Simulation summary

PBEsol run on La2TiVS6 (Fm-3m) finished: atomic volume = 19.6 A^3/atom
PBEsol run on NbNiAl2 (I-4m2) finished: atomic volume = 14.4 A^3/atom
GFN1-xTB (tight binding) run on Ge3Si5 (Pm, no. 6), uniaxial strain ∥ [100]: -2.4% finished: atomic volume = 22.5 A^3/atom
PBE run on WTiC2 (R-3m, no. 166) finished: atomic volume = 10.3 A^3/atom
PBE run on NaLiC2 (C2/c, no. 15), -1.5% (001) biaxial strain finished: atomic volume = 14.8 A^3/atom
PBEsol run on Pb2MnO4 (Fmmm) finished: atomic volume = 13.0 A^3/atom [measured: Pb2MnO4 (P-421c): volume 14.98 Å³/atom (diffraction)]
PET-MAD-S 1.6 (machine-learned potential) run on Cd3Se2Te (P3m1, no. 156) finished: atomic volume = 30.9 A^3/atom
PBE run on SnSi2O6 (C2) finished: atomic volume = 14.9 A^3/atom
PET-OMat-S+D3(BJ) (machine-learned potential) run on Ga2SeS (P6_3mc, no. 186) finished: atomic volume = 23.0 A^3/atom
rev-vdW-DF2 run on Sn8SSe7 (Cm, no. 8) finished: atomic volume = 26.9 A^3/atom
revPBE run on Cu (Fm-3m) finished: atomic volume = 12.2 A^3/atom [measured: volume 11.81 Å³/atom (diffraction)]
PBE run on CuSbF4 (Cmmm) finished: atomic volume = 15.7 A^3/atom
MACE-MPA-0+D3(BJ) (machine-learned potential) run on ScAlO3 (R3c, no. 161), uniaxial strain ∥ [1-100]: -1% finished: atomic volume = 9.8 A^3/atom [measured: unstrained ScAlO3 (Pnma): volume 9.30 Å³/atom (293 K, diffraction)]
PET-OMAD-S (machine-learned potential) run on MgZr2N3I (P4/mmm, no. 123) finished: atomic volume = 15.1 A^3/atom
MACE-MPA-0+D3(BJ) (machine-learned potential) run on Ge2CO2 (I-4m2, no. 119) finished: atomic volume = 12.4 A^3/atom
PBE+U run on melilite-type Ba2CoGe2O7 finished: atomic volume = 16.8 A^3/atom [measured: volume 16.32 Å³/atom (300 K, diffraction)]
rigid-ion Morse (force field) run on tetragonal rutile SnO2, uniaxial strain ∥ [001]: +3% finished: atomic volume = 12.1 A^3/atom [measured: unstrained SnO2 (P42/mnm): volume 11.92 Å³/atom (diffraction)]
PBEsol run on HfWO5 (Pm, no. 6), -2% (010) biaxial strain finished: atomic volume = 13.1 A^3/atom
PET-OMAD-S (machine-learned potential) run on Sn7Si5 (P3m1), at 1 GPa finished: atomic volume = 27.4 A^3/atom
PBEsol run on PtCo3SiS2 (R-3m), at 15 GPa finished: atomic volume = 12.0 A^3/atom
PBEsol run on CdHgSe2 (R3m, no. 160) finished: atomic volume = 28.5 A^3/atom
PW91 run on fcc Pd finished: atomic volume = 15.3 A^3/atom [measured: volume 14.71 Å³/atom (diffraction)]
GFN1-xTB (tight binding) run on wurtzite SiGe (P63mc) finished: atomic volume = 23.2 A^3/atom
r²SCAN run on NbTaN2 (Pmm2) finished: atomic volume = 10.8 A^3/atom
PBE run on B2 RuAl (Pm-3m, no. 221) finished: atomic volume = 13.5 A^3/atom [measured: volume 13.39 Å³/atom (diffraction)]
PBE run on ZrW3O8 (P-4m2, no. 115) finished: atomic volume = 12.1 A^3/atom
PET-OMAD-S (machine-learned potential) run on ZrCuPb (P6_3/mmc, no. 194) finished: atomic volume = 19.1 A^3/atom
r²SCAN run on MgLa2SiO6 (P4/mmm, no. 123) finished: atomic volume = 11.0 A^3/atom
PBEsol run on FeMnCdPb (P4mm, no. 99) finished: atomic volume = 17.4 A^3/atom
PBEsol run on Mn3ZnTe4 (P-43m, no. 215) finished: atomic volume = 29.7 A^3/atom
Tersoff (force field) run on 39R-SiC, uniaxial strain ∥ [0001]: +0.75% finished: atomic volume = 10.4 A^3/atom [measured: unstrained SiC (P3m1): volume 10.33 Å³/atom (diffraction)]
CHGNet 0.3.0 (machine-learned potential) run on Cd6S3Se2Te (P4/mmm, no. 123) finished: atomic volume = 24.3 A^3/atom